Calculated properties

| Crystal | Symmetry | Case | Functional | Remark | Result | measured |
|---|---|---|---|---|---|---|
| Hf$_4$Au$_4$InGa$_3$ | #215 | P = 1 GPa | r²SCAN+D3(BJ) | - | atomic volume 20.2 Å^3/atom | - |
| L12 MnPt3 | Pm-3m | +1.6% biaxial strain in the (110) plane | HLE17 | - | magnetic moment per atom 1.24 μB/atom | MnPt3 (Pm-3m): net moment = 1.01 μB/atom (give or take 0.08, on a bulk sample) |
| tellurium disulfide | #166 | - | DFT-r2SCAN | - | computed band gap E$_g$ 0.49 eV | - |
| MgYIr4 | F-43m | - | DFT-PBEsol | - | minimum optical phonon frequency ω$_{min}$ at the Γ point (imaginary modes negative) 41.74 1/cm | - |
| Hf3Se | Cmcm | on the lattice of Ti3Se | HSEsol | - | computed band gap E$_g$ 0.00 eV | - |
| HgSbAs | #160 | - | PET-OMat-S (machine-learned potential) | doubtful: it relaxed to a cell whose proportions differ from the given one's by over 8% | E$_f$ 0.04 eV per atom | - |
| LuAlWO$_6$ | #149 | - | AK13 | - | ⟨ε$_∞$⟩ 4.089; zero-frequency electronic refractive index (directional average) 2.022; refractive index difference n$_e$ − n$_o$ -0.100 | - |
| TaAuCu | #187 | - | r²SCAN+rVV10 | - | ab-plane ρ × λ 28.92 10⁻¹⁶ Ω m²; ρλ along the c-axis 7.447 10⁻¹⁶ Ω m² | - |
| SrLa$_2$ZrO$_6$ | #146 | - | DFT-r2SCAN | - | atomic volume 16.0 Å^3/atom | - |
| MgZn$_3$S$_4$ | #160 | - | PET-MAD-S 1.6 (machine-learned potential) | - | minimum optical phonon frequency ω$_{min}$ at the Γ point (imaginary modes negative) 53.78 1/cm | - |
| LiClF2 | R-3m | - | DFT-r2SCAN | - | atomic volume 13.5 Å^3/atom | - |
| BaTiMnP$_2$O | #47 | - | DFT-PBEsol | - | magnetic moment per atom 0.42 μB/atom | - |
| LuAsTe | #129 | - | DFT-PBEsol | - | c$_{33}$ 115.3 GPa; c$_{44}$ 33.17 GPa; Poisson's ratio (Voigt–Reuss–Hill average) 0.270; longitudinal sound speed in the polycrystalline material 3.795 km s⁻¹; polycrystalline transverse sound velocity 2.130 km s⁻¹; Debye temperature (elastic) 248.3 K | - |
| Sr2Cu2InSi | P4mm | - | DFT-r2SCAN | - | atomic volume 24.0 Å^3/atom | - |
| AgZr$_2$Al | #123 | in the unit cell of MgZr$_2$Al | DFT-PBEsol | - | electronic density of states near the Fermi level (within about 0.2 eV) 0.909 states/eV per atom; average v$_F$ 3.814 10⁵ m/s | - |
| Ti$_2$CN | #156 | - | DFT-r2SCAN | - | electrical resistivity at 300 K 21.6 μΩ-cm | - |